First-principles data

According to PBEsol, rhombohedral In₂GaAlS₆ (indium gallium aluminum sulfide) (R3) (50% unlike-species pairs, R3 ordering) has a ρ_calc of 4.377 g cm⁻³, an average nearest-neighbor distance ⟨d_NN⟩ of 2.434 Å, a unit-cell parameter a of 6.325 Å and a lattice parameter c of 34.08 Å. At the PBEsol level, Hf2SnO6 (P-3m1) shows a ρ_calc of 9.854 g cm⁻³, an average nearest-neighbor distance ⟨d_NN⟩ of 2.172 Å, a unit-cell parameter a of 3.529 Å, a lattice parameter c of 8.931 Å and an average of the 8 shortest interatomic distances from the Sn site of 2.200 Å. At the PBEsol level, antiperovskite SnCa₃O shows a ρ_calc of 3.869 g cm⁻³, an average nearest-neighbor distance ⟨d_NN⟩ of 2.590 Å, a unit-cell parameter a of 4.783 Å and an average of the 12 shortest interatomic distances from the Sn site of 3.382 Å. As measured, it has a = 4.827 Å (single crystal, 295 K, single-crystal X-ray diffraction). At the PBEsol level, V2Te3 (P-31c) shows a ρ_calc of 7.012 g cm⁻³, an average nearest-neighbor distance ⟨d_NN⟩ of 2.698 Å, a unit-cell parameter a of 6.674 Å, a lattice parameter c of 11.90 Å and an average V-site bond length (first coordination sphere) of 2.737 Å. At the PBEsol level, tetragonal Pb₂ZrHfO₆ (lead zirconium hafnium oxide) (P4mm) shows a ρ_calc of 9.114 g cm⁻³, an average nearest-neighbor distance ⟨d_NN⟩ of 2.130 Å, a unit-cell parameter a of 5.811 Å, a lattice parameter c of 4.210 Å and an average of the 5 shortest interatomic distances from the Hf site of 2.047 Å. At the r2SCAN level, trigonal Sn₃C₂Ge (P3m1) shows a ρ_calc of 6.306 g cm⁻³, an average nearest-neighbor distance ⟨d_NN⟩ of 2.267 Å, a unit-cell parameter a of 3.795 Å, a lattice parameter c of 9.562 Å and an average Sn-site bond length (first coordination sphere) of 2.266 Å. According to PBEsol, Al2BP3 (C2221) (C2 order) has a ρ_calc of 2.564 g cm⁻³, an average nearest-neighbor distance ⟨d_NN⟩ of 2.122 Å, a unit-cell parameter a of 5.231 Å, a unit-cell parameter b of 15.24 Å and a lattice parameter c of 5.124 Å. According to PBEsol, trigonal MgCd₂ZnS₄ (magnesium cadmium zinc sulfide) (P3m1) has a ρ_calc of 4.025 g cm⁻³, an average nearest-neighbor distance ⟨d_NN⟩ of 2.422 Å, a unit-cell parameter a of 4.005 Å, a lattice parameter c of 13.15 Å and an average of the 4 shortest interatomic distances from the S site of 2.459 Å. According to PBEsol, trigonal HgMg₅Se₅Te (P3m1) has a ρ_calc of 4.211 g cm⁻³, an average nearest-neighbor distance ⟨d_NN⟩ of 2.598 Å, a unit-cell parameter a of 4.300 Å, a lattice parameter c of 20.80 Å and an average of the 4 shortest interatomic distances from the Mg site of 2.619 Å. At the PBEsol level, orthorhombic Ta₂CrC₃ (tantalum chromium carbide) (Immm) shows a ρ_calc of 12.08 g cm⁻³, an average nearest-neighbor distance ⟨d_NN⟩ of 2.147 Å, a unit-cell parameter a of 3.095 Å, a unit-cell parameter b of 4.367 Å, a lattice parameter c of 9.152 Å and an average of the 6 shortest interatomic distances from the Cr site of 2.151 Å. According to PBEsol, orthorhombic WTeO₆ (Pmma) has a ρ_calc of 6.219 g cm⁻³, an average nearest-neighbor distance ⟨d_NN⟩ of 1.894 Å, a unit-cell parameter a of 5.358 Å, a unit-cell parameter b of 3.791 Å, a lattice parameter c of 10.71 Å and an average of the 6 shortest interatomic distances from the Te site of 1.896 Å. At the PBE+D3(BJ) level, trigonal ReTaS₃Te (P3m1) shows a ρ_calc of 8.662 g cm⁻³, an average nearest-neighbor distance ⟨d_NN⟩ of 2.479 Å, a unit-cell parameter a of 3.278 Å, a lattice parameter c of 12.17 Å and an average of the 3 shortest interatomic distances from the Re site of 2.372 Å. At the PBE level, Sr2HfTiO6 (P4/mmm) shows a ρ_calc of 6.255 g cm⁻³, an average nearest-neighbor distance ⟨d_NN⟩ of 2.161 Å, a unit-cell parameter a of 5.702 Å, a lattice parameter c of 4.063 Å and an average of the 6 shortest interatomic distances from the Ti site of 1.986 Å. According to PBEsol, rhombohedral BiLi₂SbS₆ (R3̄) has a ρ_calc of 4.180 g cm⁻³, an average nearest-neighbor distance ⟨d_NN⟩ of 2.486 Å, a unit-cell parameter a of 6.433 Å, a lattice parameter c of 17.86 Å and an average of the 6 shortest interatomic distances from the Sb site of 2.498 Å. At the PBEsol level, orthorhombic Ba₃HfSn₂O₉ (barium hafnium tin oxide) (Cmmm) shows a ρ_calc of 7.630 g cm⁻³, an average nearest-neighbor distance ⟨d_NN⟩ of 2.232 Å, a unit-cell parameter a of 5.834 Å, a unit-cell parameter b of 17.50 Å, a lattice parameter c of 4.143 Å and an average of the 5 shortest interatomic distances from the Sn site of 2.065 Å. At the r2SCAN level, Sn3STe2 (I4/mmm) shows a ρ_calc of 5.965 g cm⁻³, an average nearest-neighbor distance ⟨d_NN⟩ of 2.994 Å, a unit-cell parameter a of 4.399 Å, a lattice parameter c of 18.51 Å and an average of the 6 shortest interatomic distances from the Sn site of 3.107 Å. According to PBEsol, antiperovskite PdFe₃N (+1.5% (001) biaxial strain) has a ρ_calc of 8.556 g cm⁻³, an average nearest-neighbor distance ⟨d_NN⟩ of 2.061 Å, a min. Fe–1NN distance of 1.879 Å, a longest Fe–X distance (X = first-shell neighbor) of 1.928 Å and an out-of-plane strain ε_⊥ for the (001) orientation of -1.082 %. According to PBEsol, trigonal Ga₃In₃N₄Sb₂ (P3m1) has a ρ_calc of 6.681 g cm⁻³, an average nearest-neighbor distance ⟨d_NN⟩ of 2.237 Å, a unit-cell parameter a of 3.311 Å, a lattice parameter c of 22.34 Å and an average of the 4 shortest interatomic distances from the N site of 2.064 Å. At the PBEsol level, Pb2TeS (P4/mmm) shows a ρ_calc of 7.966 g cm⁻³, an average nearest-neighbor distance ⟨d_NN⟩ of 3.103 Å, a unit-cell parameter a of 4.389 Å, a lattice parameter c of 6.212 Å and an average of the 6 shortest interatomic distances from the Pb site of 3.104 Å. According to rev-vdW-DF2, rhombohedral SnHg₄Se₄Te (R3m) has a ρ_calc of 8.950 g cm⁻³, an average nearest-neighbor distance ⟨d_NN⟩ of 2.880 Å, a unit-cell parameter a of 4.158 Å, a lattice parameter c of 50.72 Å and an average of the 3 shortest interatomic distances from the Hg site of 2.852 Å. At the PBEsol level, orthorhombic W₂Nb₃ intermetallic (Fmmm) shows a ρ_calc of 12.90 g cm⁻³, an average nearest-neighbor distance ⟨d_NN⟩ of 2.741 Å, a unit-cell parameter a of 3.204 Å, a unit-cell parameter b of 4.529 Å, a lattice parameter c of 22.95 Å and an average of the 8 shortest interatomic distances from the Nb site of 2.808 Å. At the PBE level, Ni3S4 (Fd-3m) shows a ρ_calc of 4.776 g cm⁻³, an average nearest-neighbor distance ⟨d_NN⟩ of 2.217 Å, a unit-cell parameter a of 9.459 Å and an average Ni-site bond length (first coordination sphere) of 2.262 Å. As measured, Ni3S4 (Fd-3m) has a density of 4.77 g/cm³ (polydymite) and a = 9.48 Å. At the PBEsol level, rock-salt vanadium monoxide (+1.5% (110) biaxial strain) shows a ρ_calc of 6.008 g cm⁻³, an average nearest-neighbor distance ⟨d_NN⟩ of 2.084 Å, a min. V–1NN distance of 2.084 Å, a longest V–X distance (X = first-shell neighbor) of 2.127 Å and an out-of-plane strain ε_⊥ for the (110) orientation of -2.388 %. Experiment gives unstrained VO (Fm-3m) a density of 5.76 g/cm³ (288 to 298 K). According to PBEsol, orthorhombic PbGe₂SiO₈ (Cmmm) has a ρ_calc of 6.991 g cm⁻³, an average nearest-neighbor distance ⟨d_NN⟩ of 1.874 Å, a unit-cell parameter a of 6.257 Å, a unit-cell parameter b of 6.451 Å, a lattice parameter c of 5.985 Å and an average of the 6 shortest interatomic distances from the Pb site of 2.112 Å. According to PBEsol, tetragonal Pb₂ZrNbO₆ (lead zirconium niobium oxide) (P4mm) has a ρ_calc of 8.311 g cm⁻³, an average nearest-neighbor distance ⟨d_NN⟩ of 2.113 Å, a unit-cell parameter a of 5.809 Å, a lattice parameter c of 4.112 Å and an average of the 5 shortest interatomic distances from the Nb site of 1.994 Å. According to PBE, zinc-blende CdS (F-43m) has a ρ_calc of 4.597 g cm⁻³, an average nearest-neighbor distance ⟨d_NN⟩ of 2.569 Å, a unit-cell parameter a of 5.932 Å and a minimum pair distance r_min around Cd sites of 2.569 Å. When CdS (F-43m) is measured, the density is 4.826 g/cm³ (sphalerite) and a = 5.832 Å (cubic, 300 K). According to PBEsol, rhombohedral manganese metagermanate (R3c) has a ρ_calc of 5.865 g cm⁻³, an average nearest-neighbor distance ⟨d_NN⟩ of 1.920 Å, a unit-cell parameter a of 5.128 Å, a lattice parameter c of 13.10 Å and an average of the 6 shortest interatomic distances from the Ge site of 1.932 Å. In the lab, MnGeO3 (orthopyroxene, Pbca) shows a density of 4.777 g/cm³ (calculated from lattice constants, X-ray diffraction). At the PBE level, tetragonal Nb₂Cu intermetallic (P4/mmm) shows a ρ_calc of 7.599 g cm⁻³, an average nearest-neighbor distance ⟨d_NN⟩ of 2.606 Å, a unit-cell parameter a of 4.215 Å, a lattice parameter c of 3.067 Å and an average of the 4 shortest interatomic distances from the Nb site of 2.606 Å. According to PBE, TaV2RuCN3 (P3m1) has a ρ_calc of 9.388 g cm⁻³, an average nearest-neighbor distance ⟨d_NN⟩ of 2.104 Å, a unit-cell parameter a of 2.864 Å, a lattice parameter c of 10.90 Å and an average of the 6 shortest interatomic distances from the Ru site of 2.179 Å. At the r2SCAN level, monoclinic In₃Ga₂AlAs₆ (indium gallium aluminum arsenide) (Cm) shows a ρ_calc of 5.205 g cm⁻³, an average nearest-neighbor distance ⟨d_NN⟩ of 2.516 Å, a unit-cell parameter a of 18.15 Å, a unit-cell parameter b of 4.164 Å, a lattice parameter c of 8.331 Å and a β (conventional cell) of 103.3 degrees. According to PBEsol, orthorhombic NbVSi₂ (niobium vanadium silicide) (Immm) has a ρ_calc of 5.894 g cm⁻³, an average nearest-neighbor distance ⟨d_NN⟩ of 2.508 Å, a unit-cell parameter a of 3.353 Å, a unit-cell parameter b of 4.431 Å, a lattice parameter c of 7.584 Å and an average of the 12 shortest interatomic distances from the Nb site of 2.744 Å. According to PBEsol, tetragonal CsNaSnN₂ (cesium sodium tin nitride) (P4̄m2) has a ρ_calc of 4.674 g cm⁻³, an average nearest-neighbor distance ⟨d_NN⟩ of 2.405 Å, a unit-cell parameter a of 3.974 Å, a lattice parameter c of 6.808 Å and an average of the 4 shortest interatomic distances from the Na site of 2.228 Å.